Calculated properties

Calculations on Pb [No. 225] (at p = 1 GPa) with DFT (PBEsol) yield a B0 of 52 GPa. As measured, Pb (fcc, Fm-3m) at ambient pressure has a bulk modulus of 46 GPa (298 K).

Calculations on YPS4 [No. 82] with DFT (PBEsol) yield a B0 of 30 GPa.

With DFT (PBEsol), we obtain for Ag [Fm-3m] a B0 of 119 GPa. As measured, it has a bulk modulus of 105 GPa.

With DFT (PBEsol), we obtain for Pd2BaP2 [No. 139] a B0 of 109 GPa.

Calculations on YTe [No. 187] with PET-OMAD-S (machine-learned potential) yield a B0 of 64 GPa. Experimentally, YTe (Fm-3m) has a bulk modulus of 67 GPa (powder, high-pressure energy-dispersive XRD).

Calculations on TaWN [P3m1] with DFT (r2SCAN) yield a B0 of 319 GPa.

With DFT (PBEsol), we obtain for cubic AlSb (at p = 2 GPa) a B0 of 62 GPa. Experiment gives AlSb (F-43m) at ambient pressure a bulk modulus of 58.17 GPa.

Calculations on chalcopyrite InCuTe2 (at p = 1.5 GPa) with DFT (PBEsol) yield a B0 of 58 GPa. Experiment gives InCuTe2 (chalcopyrite, I-42d) at ambient pressure a bulk modulus of 45.4 GPa.

Calculations on PtRe [No. 51] with DFT (PBEsol) yield a B0 of 358 GPa.

Calculations on RuWSi [No. 216] with DFT (r2SCAN) yield a B0 of 241 GPa.

Calculations on GaB2N2P [No. 156] with PET-OMat-S (machine-learned potential) yield a B0 of 181 GPa.

With SevenNet-0 (machine-learned potential), we obtain for AlCo2Nb [No. 123] a B0 of 223 GPa.

Calculations on In2PN [P-4m2] with DFT (PBEsol) yield a B0 of 92 GPa.

Calculations on ZnBeSeTe [No. 160] (uniaxially strained by +2% along [0001]) with DFT (PBEsol) yield a B0 of 60 GPa.

Calculations on alpha-Zr2N2S (+2% biaxial strain parallel to (0001)) with DFT (PBEsol) yield a B0 of 150 GPa.

With DFT (r2SCAN), we obtain for Nb4CN3 [No. 123] a B0 of 319 GPa.